| Formula | Space group | System | Theory | Remark | Result | observed |
|---|---|---|---|---|---|---|
| γ-triphosphorus pentanitride | Imm2 | - | LDA | - | static dielectric constant 10 | P3N5 (amorphous): static permittivity 4.4 (film, 298 K, plasma-deposited, independent of frequency) |
| ordered PbS₀.₅Se₀.₅ | - | two-dimensional crystal, +2% uniaxial strain along the shortest lattice vector | LDA | - | strain energy 2.316 meV atom⁻¹; 2D uniaxial stress σ (positive in tension) 0.803 N/m | - |
| IrTi₅Hf₂Si₈ | Pm | - | r2SCAN+SOC | - | N(E) within ~0.4 eV of EF 0.450 states/eV per atom | - |
| H4MgZnO4 | C2/m | +1.5% uniaxial strain along [010] | PET-OMat-S+D3(BJ) (machine-learned potential) | - | lowest optical phonon frequency at Γ (imaginary shown as negative) 142.6 cm⁻¹ | - |
| InBi₃S₃Se₃ | R3m | (001) biaxial strain, ε = -2% | PBE+D3(BJ) | - | cell length c 56.53 Å; density 6.996 g/cm3; avg. NN distance rNN 2.770 Å; smallest first-neighbour distance of bismuth 2.717 Å; d_max from Bi to its first coordination shell 3.050 Å; out-of-plane strain normal to (001) 2.152 % | - |
| LaMn4Al8 | I4/mmm | -2.25% biaxial strain in the (001) plane, other dimensions held | MACE-MPA-0 (machine-learned potential) | - | strain energy 12.88 meV atom⁻¹; direction-averaged in-plane stress σip (positive for tension) -6.196 GPa | - |
| NiK₂As₂ | Cmcm | - | PET-OMat-S (machine-learned potential) | - | average volume per atom 27 Å3/atom | volume 26.32 Å³/atom (diffraction) |
| V₃Ta₂CN₄ | P3m1 | (101̄0) biaxial strain, ε = +2.4% | revPBE | - | N(E) within ~0.2 eV of EF 0.394 states/eV per atom | - |
| CsCl-type ZnTi | - | - | PBEsol | - | average volume per atom 15 Å3/atom | - |
| NaAlMo2O8 | P2 | on the lattice of AgAlMo2O8 | PBE | - | avg. NN distance rNN 1.865 Å; mean distance d_avg of the 6 nearest atoms from the Na site 2.297 Å | - |
| NiO | R-3m | - | PBEsol | - | K0 224 GPa | bulk modulus 173.7 GPa (298 K, Voigt-Reuss-Hill average of measured pseudocubic elastic constants) |
| ordered AlSe₀.₂₅S₀.₇₅ | P3m1 | - | PBE+D3(BJ) | - | average volume per atom 22 Å3/atom | - |
| WTiLi₂O₆ | R3 | - | PBEsol | - | elastic stiffness c13 25.57 GPa; elastic stiffness c33 132.4 GPa; elastic stiffness c44 25.00 GPa; VRH Poisson's ratio 0.293; polycrystalline longitudinal elastic wave velocity vl 5.318 km/s; speed of sound (shear waves, polycrystal) 2.878 km/s | - |
| TiYO₃ | R3c | - | r2SCAN | - | magnetization M 0.2 Bohr magnetons per atom | TiYO3 (orthorhombic GdFeO3-type perovskite, Pnma): saturation moment per atom 0.168 μB (single crystal, 5 K, SQUID magnetometry) |
| wurtzite gallium antimonide | - | - | PBE | - | average volume per atom 30 Å3/atom | - |
| Al₅Ni₃ | P4/mmm | - | LDA | doubtful: the k-mesh, or the interpolation on it, may be too coarse | N(E) within ~0.2 eV of EF 0.284 states/eV per atom | - |
| ordered Pb₂AlTa₀.₅Nb₀.₅O₆ | I4/mmm | - | LDA | doubtful | CBM effective mass 0.41 m_0 | - |
| Cd₂SrAs₂ | P3̄m1 | at the lattice parameters of SrCd₂P₂ | PBEsol | - | lowest optical phonon frequency at Γ (imaginary shown as negative) 66.41 cm⁻¹ | - |
| HfTaC₂ | P4/mmm | - | r2SCAN | - | N(E) within ~0.2 eV of EF 0.251 states/eV per atom; mean Fermi speed 8.507 10⁵ m/s | - |
| Bi₂SeTe₂ | R3m | - | PBE+D3(BJ) | - | ΔEf -0.3 eV/atom | Bi2SeTe2 (R-3m): formation enthalpy -112 kJ/mol |
| AlTaO4 | C2/m | +0.75% biaxial strain in the (001) plane | PBE | - | calculated minimum vertical band gap 4.367 eV | - |
| ordered ZnSe₀.₂₅S₀.₂₅Te₀.₅ | P2/m | - | PBEsol | - | mean distance d_avg of the 6 nearest atoms from the Zn site 2.710 Å | - |
| CuPt-ordered InP₀.₅As₀.₅ | - | - | r2SCAN | - | lowest optical phonon frequency at Γ (imaginary shown as negative) 49.33 cm⁻¹ | - |
| InSbO₂ | R3̄m | - | PET-OMAD-S (machine-learned potential) | - | average volume per atom 17 Å3/atom | - |
| Cu₂CsCl₃ | Cmcm | (001) biaxial strain, ε = +1.5% | r2SCAN | doubtful | reciprocal of the direction-averaged inverse hole effective mass 4.201 m_0 | - |
| TiAl₂CaO₆ | R32 | - | MACE-MPA-0+D3(BJ) (machine-learned potential) | - | ΔEf -3.1 eV/atom | - |
| Ta3MoC4 | Pm-3m | - | PET-OMat-S (machine-learned potential) | without LO-TO splitting | ω_max(Γ) 595 cm⁻¹ | - |
| β-Y2Si2O7 | C2/m | -0.8% biaxial strain in the (100) plane | PBE | - | strain energy 1.174 meV atom⁻¹; direction-averaged in-plane stress σip (positive for tension) -1.546 GPa | - |
| Mn2PtZn | P4/mmm | - | r2SCAN | - | magnetization M 0.0 Bohr magnetons per atom | - |
| zeta-niobium pentoxide | - | - | PBE | - | CBM effective mass 1.20 m_0 | Nb2O5 (α): electron mass 4 m_e (oxygen-deficient, n-type, Seebeck effect) |
| cubic strontium fluoride | Fm3̄m | - | r2SCAN+D3(BJ) | - | calculated minimum vertical band gap 7.781 eV | - |
| VPO5 | C2/c | - | r2SCAN | doubtful | reciprocal of the direction-averaged inverse hole effective mass 2.624 m_0 | - |